First-principles data

compound & space group & case & functional & remark & result & observed \\
\hline
diamond-cubic Ge & Fd-3m & - & DFT-LDA & without LO-TO splitting & top optical phonon 291 cm-1 & highest zone-centre phonon 300 cm⁻¹ (at room temperature, by Raman spectroscopy, on intrinsic Ge) \\
RuGa2 & Fddd, #70 & - & SCAN & - & energy of formation -0.46 eV/atom & formation enthalpy -123 kJ/mol (powder, high-temperature direct synthesis calorimetry) \\
kagome Fe3Sn2 & R-3m & - & revPBE & - & lattice constant a 5.365 Å; lattice constant c 19.979 Å & a = 5.344, c = 19.845 Å (rhombohedral) \\
NaAsSe2 & Pbca & - & AM05 & - & volume 27.2 Å³/atom & volume 26.13 Å³/atom (diffraction) \\
nickel & Fm-3m, #225 & - & LAK & - & volume 11.2 Å³/atom & volume 10.94 Å³/atom (diffraction) \\
Mo & Im-3m & - & OFR2 & - & elastic constant C33 491 GPa; elastic constant C44 106 GPa; elastic constant C66 106 GPa & C44 110 GPa (single crystal, 293 K, ultrasonic) \\
C15 LaRu2 & Fd-3m & - & r2SCAN+D4 & - & energy of formation -0.09 eV/atom & - \\
green phase BaHo2CuO5 & - & - & r2SCAN0 & - & lattice constant a 12.057 Å; lattice constant b 5.611 Å; lattice constant c 7.067 Å & a = 12.182, b = 5.663, c = 7.134 Å (diffraction, on the paper's own axes) \\
D03-ordered triiron aluminide & - & - & vdW-DF3-opt2 & - & isotropic shear modulus 81.1 GPa; isotropic Young's modulus 213 GPa; isotropic Poisson's ratio 0.310; elastic constant C11 230 GPa; elastic constant C12 165 GPa; elastic constant C13 165 GPa & Young's modulus 141 GPa, C11 170.99 GPa (DO3), C12 131 GPa (298 K) \\
CsCl-type HfRh & - & - & r²SCAN & - & volume 17.2 Å³/atom & volume 16.80 Å³/atom (diffraction) \\
L21 Ni2MnSn & - & - & r2SCANh & - & volume 13.7 Å³/atom & volume 13.85 Å³/atom (diffraction) \\
rocksalt europium sulphide & Fm-3m, #225 & - & r2SCANh & - & lattice constant a 5.933 Å & a = 5.968 Å (cubic, 298.15 K) \\
honeycomb lithium iridate & - & - & LAK & - & lattice constant a 5.101 Å; lattice constant b 8.991 Å; lattice constant c 5.130 Å; cell angle β 108.80 degrees & a = 5.175, b = 8.936, c = 5.119 Å (single crystal, 295 K, single-crystal X-ray diffraction, on the paper's own axes) \\
La2ZrS5 & Pnma & on the r2SCAN structure & G0W0 from r2SCAN & - & theoretical least direct gap 2.26 eV & - \\
pyrope (Mg3Al2Si3O12) & - & - & BLYP & - & lattice constant a 11.644 Å & a = 11.459 Å (garnet, 298 K, X-ray diffraction) \\
NaCl-type thulium(II) telluride & - & 4f electrons in the valence & DFT-LDA & - & energy of formation -1.59 eV/atom & - \\
La10OSe14 & I41/acd & - & r2SCAN+D3 & - & lattice constant a 15.911 Å; lattice constant c 21.042 Å & a = 15.92, c = 21.065 Å (293 K, diffraction) \\
calcium boride & Pm-3m, #221 & - & vdW-DF2 & - & volume 10.3 Å³/atom & volume 10.21 Å³/atom (diffraction) \\
barium titanium germanate & Cmm2, #35 & - & r2SCAN+D3 & - & electronic permittivity 3.30 & - \\
iron trigallide & P4_2/mnm, #136 & - & HSEsol & - & theoretical band gap 0.88 eV & - \\
hexacarbonylchromium(0) & Pnma, #62 & - & r2SCAN+rVV10 & - & volume 14.2 Å³/atom & volume 15.90 Å³/atom (diffraction) \\
AgBiP2Se6 & R-3, #148 & - & GGA-PBEsol & - & energy of formation -0.17 eV/atom & - \\
α-GeSe & Pnma & - & PET-OMat (a learned potential that was trained on PBE), at its own relaxed structure and not DFT's & - & volume 24.8 Å³/atom & volume 22.57 Å³/atom (diffraction) \\
KAsSe2 & Cc, #9 & - & DFT-LDA & - & energy of formation -0.58 eV/atom & - \\
Fe2MnGa & Fm-3m, #225 & - & BEEF-vdW, with its ensemble's spread & - & energy of formation -0.06 eV/atom & - \\
yttrium scandium aluminium garnet & Ia-3d, #230 & on the r2SCAN structure & PBEsol-1/2 & - & theoretical least direct gap 7.01 eV & band gap 6.0 eV (garnet, 298 K) \\
InVO4 & Cmcm & - & r²SCAN & - & theoretical band gap 3.59 eV & - \\
Rb2AgVS4 & Fddd & - & revPBE & - & lattice constant a 5.921 Å; lattice constant b 14.166 Å; lattice constant c 24.632 Å & a = 5.82, b = 13.359, c = 23.184 Å (diffraction, on the paper's own axes) \\
CaZn2P2 & P-3m1, #164 & on the r2SCAN structure & G0W0 from HSE06 & - & theoretical band gap 1.90 eV & - \\
disodium peroxide & P-62m, #189 & - & MS2 & - & energy of formation -1.16 eV/atom & formation enthalpy -513.2 kJ/mol (hexagonal, 298 K) \\
Rh2Si & Pnma & - & HSE06+D3 & - & volume 12.4 Å³/atom & - \\
L21-Ni2TiAl & - & - & DFT-LDA & - & lattice constant a 5.768 Å & a = 5.865 Å (L2_1) \\